DFT results

## In3BN2P2 (P3m1)
AM05 results
atomic volume: 16.8 Å3/atom

## rhombohedral silver fulminate (AgNCO)
r2SCAN+D3(BJ)-ATM results
atomic volume: 16.2 Å3/atom
measured: volume = 16.27 Å³/atom (diffraction)

## AuLaO2 (R-3m), at 4 GPa
PBEsol results
atomic volume: 18.3 Å3/atom

## Mg3Co2Nb3 (P-62m)
PBEsol results
formation energy from the elements: 0.08 eV per atom

## rhombohedral Sb2Te3, +0.8% uniaxial strain along [1-100]
MACE-MPA-0+D3(BJ) (machine-learned potential) results
lowest zone-center optical phonon frequency (negative if imaginary): 55.95 cm^-1

## LaS2 (C2/m)
HSE06 results
calculated Eg (direct): 3.428 eV

## PbLi2GeS4 (I-42m), +1.2% uniaxial strain along [001]
PBEsol results
remark: without LO-TO splitting
highest-frequency Γ mode without LO–TO splitting: 394 cm^-1

## GeSi3C3Sn (Cm), -0.5% biaxial strain in the (010) plane
HSE12s results
calculated Eg (direct): 0.630 eV

## Mo3Nb2Ti (Cmm2)
HSE06 results
elastic-constant Debye temperature TD: 337.9 K

## RuPSe (P21/c), +2.25% biaxial strain in the (001) plane
PBEsol results
energy relative to the unstrained structure: 19.70 meV/atom
⟨σ∥⟩ (tension positive): 8.380 GPa

## Ta2Pd (Fmmm)
PET-MAD-S 1.6 (machine-learned potential) results
lowest zone-center optical phonon frequency (negative if imaginary): 58.22 cm^-1

## Pb3S2Se (P-3m1)
HSE06 results
atomic volume: 27.4 Å3/atom

## Na3LuF6 (R3)
PET-MAD-S 1.6+D3(BJ) (machine-learned potential) results
elastic stiffness constant C44: 24.61 GPa
Poisson's ratio (Hill): 0.321
longitudinal acoustic velocity (polycrystalline average): 4.292 km/s
polycrystalline transverse sound velocity: 2.204 km/s
elastic-constant Debye temperature TD: 306.6 K

## In3GaP2Sb2 (Cm)
PBEsol results
calculated electronic band gap: 0.00 eV

## Al2ZnTa (P4/mmm)
PET-OMAD-S (machine-learned potential) results
formation energy from the elements: -0.18 eV per atom

## Ga5N4P (R3m)
TM results
electronic density of states near the Fermi level (within about 0.2 eV): 0.057 states/eV per atom

## Zn3HgS3Se (P3m1)
PBEsol results
CBM effective mass: 0.10 m₀

## ZrRb2Cl6 (R-3), +3.6% biaxial strain in the (11-20) plane
r2SCAN+D3(BJ) results
remark: doubtful: the cells may differ in a second way, such as a distortion that only some of them made, so their differences needn't come from the stated change
calculated Eg (direct): 4.027 eV

## coloradoite (HgTe), +2% uniaxial strain along [111]
PBEsol results
energy relative to the unstrained structure: 2.278 meV/atom
applied uniaxial stress (σ > 0 for tension): 1.085 GPa

## HfBi2MgO6 (R3)
SevenNet-0 (machine-learned potential) results
G_Hill: 41.27 GPa
E_Hill: 106.6 GPa
elastic stiffness constant C11: 172.5 GPa
elastic stiffness constant C12: 85.48 GPa
elastic stiffness constant C13: 39.53 GPa
elastic stiffness constant C33: 121.3 GPa

## AlV2C MAX phase
r2SCAN+rVV10 results
formation energy from the elements: -0.62 eV per atom
measured: formation enthalpy = -188.3 kJ/mol (298 K, from measured equilibrium temperature)

## GaCo2LiO4 (I-42m)
HSE06 results
remark: not the ground state
formation energy from the elements: -1.81 eV per atom

## Sn2S2SeTe (P3m1)
TM results
remark: doubtful: it includes the strain energy of another functional's geometry
formation energy from the elements: -0.39 eV per atom

## CuAu-ordered InCuS2, +1% biaxial strain in the (001) plane
PET-MAD-S 1.6+D3(BJ) (machine-learned potential) results
atomic volume: 21.0 Å3/atom
measured: unstrained InCuS2 (I-42d): volume = 21.22 Å³/atom (diffraction)